DFT results

1. K$_{2}$TlGaSe$_{6}$ (space group Cm): HSE06 (remark: doubtful: the cell and its end members may not have kept one structure) energy of mixing from KTlSe3 and KGaSe3 in the Cmc21 structure 72.29 meV/atom
2. NiPtAl$_{2}$ (space group P4/mmm), at the lattice parameters of RuPtAl$_{2}$: PBEsol lowest optical phonon at the zone centre (negative if imaginary) 102.1 cm⁻¹
3. PdAuSb$_{2}$ (space group P-3m1): PBEsol (remark: without LO-TO splitting) highest zone-center phonon frequency 185 cm⁻¹
4. ordered ZnSe$_{0.5}$Te$_{0.5}$ (space group P-4m2), +0.5% uniaxial strain parallel to [001]: HSE03 computed band gap 1.75 eV [experiment: unstrained ZnSe0.5Te0.5 (alloy, F-43m): band gap 2.3 eV]
5. RuPdSi$_{2}$ (space group P4/mmm): PET-OMAD-S (machine-learned potential) (remark: without LO-TO splitting) highest zone-center phonon frequency 401 cm⁻¹
6. Zr5TiSi4 (space group P4/m): PBEsol formation energy -0.94 eV per atom
7. YRhPt (space group Imma): HSE12s computed band gap 0.00 eV
8. ReSSe (space group C2/m): r²SCAN+SOC density of states within about 0.2 eV of the Fermi level 0.769 states/eV per atom
9. La$_{2}$PdZnAs$_{2}$O$_{2}$ (space group P-4m2), uniaxially strained by +1.6% along [100], zero transverse strain: MACE-MPA-0 (machine-learned potential) lowest optical phonon at the zone centre (negative if imaginary) 49.24 cm⁻¹
10. Mo$_{2}$GaC (space group R3m): vdW-DF2 formation energy -0.02 eV per atom
11. CuPb$_{2}$As$_{3}$ (space group Cc): HISS+SOC density of states within about 0.4 eV of the Fermi level 0.095 states/eV per atom
12. KLiMgSe2 (space group I-4m2): MS2 (remark: doubtful: it includes the strain energy of another functional's geometry) formation energy -1.36 eV per atom
13. Mg2AuN (space group R-3m): mTASK density of states within about 0.2 eV of the Fermi level 0.146 states/eV per atom
14. ScAuAg$_{2}$ (space group P4mm): SevenNet-0 (machine-learned potential) elastic constant C44 29.54 GPa, Poisson's ratio (Hill average) 0.401
15. CsBiSeS (space group Cm): r²SCAN+D4 (remark: doubtful: it includes the strain energy of another functional's geometry) energy of mixing from CsBiSe2 and CsBiS2 in the R3m structure 6.129 meV/atom
16. AgP$_{2}$ (space group P2$_{1}$/c), +1% biaxial strain parallel to (100): r2SCAN longest distance from P to its first shell of neighbours 2.707 Å, strain normal to the (100) plane -0.697 %
17. scheelite ZrGeO$_{4}$, -0.75% biaxial strain parallel to (001): r2SCAN computed band gap 4.67 eV
18. ZnCd$_{2}$Se$_{3}$ (space group P3m1), -3% uniaxial strain parallel to [0001]: Stillinger-Weber (force field) volume 25.5 Å³ per atom
19. SrAu$_{2}$AlSn (space group Imm2): PBEsol density of states within about 0.2 eV of the Fermi level 0.482 states/eV per atom, shear modulus (Hill average) 21.10 GPa, Young's modulus (Hill average) 57.53 GPa, Poisson's ratio (Hill average) 0.363, longitudinal speed of sound in a polycrystal 3.268 km/s, transverse speed of sound in a polycrystal 1.515 km/s
20. PbSi$_{3}$C$_{3}$Sn (space group Pm): PBEsol lowest optical phonon at the zone centre (negative if imaginary) 66.95 cm⁻¹
21. SrBi2O4 (space group C2/m): r2SCAN (remark: doubtful: it includes the strain energy of another functional's geometry) formation energy -1.88 eV per atom
22. HfSn2PtS8 (space group C2/m), -3% biaxial strain in the (100) plane: DD-r²SCANH+SOC computed smallest direct gap 1.728 eV
23. Zr7Mo (space group P4/mmm): PBEsol volume 20.9 Å³ per atom
24. TiP-type ZrAs (space group P6$_{3}$/mmc), pressure: 10 GPa: HSE06 volume 18.9 Å³ per atom [experiment: ZrAs (P63/mmc) at ambient pressure: volume 20.16 Å³/atom (diffraction)]